La3Ni2Pd2Ge4 (Immm, No. 71) by r2SCAN => volume per atom 20 Å³/atom
Ba6PN2I3 (C2/m) by r²SCAN+rVV10 => volume per atom 34 Å³/atom
ZrGe2F8 (C2/m, No. 12) by r²SCAN+rVV10 => volume per atom 15 Å³/atom
Lu2Ni21B6 (Fm-3m, No. 225) by r2SCAN => volume per atom 10 Å³/atom
Li2MnTiSe4 (P2/m, No. 10) by r2SCAN => volume per atom 19 Å³/atom
Zr2FePtSb2 (I-42d) by r2SCAN => volume per atom 20 Å³/atom
LaInBi2 (P4/mmm, No. 123) by r²SCAN+rVV10 => volume per atom 31 Å³/atom
Ni4Cu3Ge (Pmma, No. 51) by r2SCAN => volume per atom 11 Å³/atom
RbAgCuF6 (C2) by r2SCAN => volume per atom 18 Å³/atom
BaVSe3 (Cmc21) by r²SCAN+rVV10 => volume per atom 25 Å³/atom; vs experiment: BaVSe3 (P63/mmc): volume 24.87 Å³/atom (diffraction)
MnFe2ZnC (P4/mmm, No. 123) by r2SCAN => volume per atom 12 Å³/atom
Sr2RhPdSn4 (Amm2) by r2SCAN => volume per atom 25 Å³/atom
RbNdBeF6 (P21/m, No. 11) by r2SCAN => volume per atom 15 Å³/atom
NiPt5 (Cmmm, No. 65) by r2SCAN => volume per atom 15 Å³/atom
Ti8Ir7Al15 (Imm2, No. 44) by r2SCAN => volume per atom 15 Å³/atom
PdPt3Zn (P21/m, No. 11) by r2SCAN => volume per atom 15 Å³/atom
DySb (Fm-3m, No. 225) by r²SCAN+rVV10 => volume per atom 29 Å³/atom; vs experiment: volume 29.12 Å³/atom (diffraction)
(NH4)2C8O4F4 (C2/m, No. 12) by r²SCAN+rVV10 => volume per atom 9 Å³/atom; vs experiment: volume 9.36 Å³/atom (293 K, diffraction)
K4CeSm3S8 (R-3m, No. 166) by r²SCAN+rVV10 => volume per atom 27 Å³/atom
VFeRh4Zn2 (P4/mmm, No. 123) by r2SCAN => volume per atom 13 Å³/atom
Fe2CrSe4 (Cm, No. 8) by r2SCAN => volume per atom 19 Å³/atom
Li2SrPaF8 (I-4) by r2SCAN => volume per atom 13 Å³/atom
AgCuSbO4 (Imma, No. 74) by r²SCAN+U => volume per atom 13 Å³/atom
T-type Yb2S3 by r²SCAN+rVV10 => volume per atom 24 Å³/atom; vs experiment: Yb2S3 (R-3c): volume 23.80 Å³/atom (293 K, diffraction)
RbAg3Te2 (C2/m) by r²SCAN+rVV10 => volume per atom 28 Å³/atom; vs experiment: volume 28.47 Å³/atom (diffraction)
C10H16N4O9Pb (P-1) by r²SCAN+rVV10 => volume per atom 9 Å³/atom
C13H21Cl2Ir (P-1, No. 2) by r²SCAN+rVV10 => volume per atom 9 Å³/atom
Pd5BiSe (P4/mmm, No. 123) by r2SCAN => volume per atom 17 Å³/atom
KAu(SO4)2 (C2/c, No. 15) by r2SCAN => volume per atom 14 Å³/atom; vs experiment: volume 13.87 Å³/atom (diffraction)
LiLuOSe (P4/nmm, No. 129) by r2SCAN => volume per atom 16 Å³/atom
MnPd3Ga2 (P2/m, No. 10) by r2SCAN => volume per atom 15 Å³/atom
ZnV3O8 (P21/m, No. 11) by r²SCAN+U => volume per atom 13 Å³/atom; vs experiment: ZnV3O8 (Iba2): volume 12.44 Å³/atom (diffraction)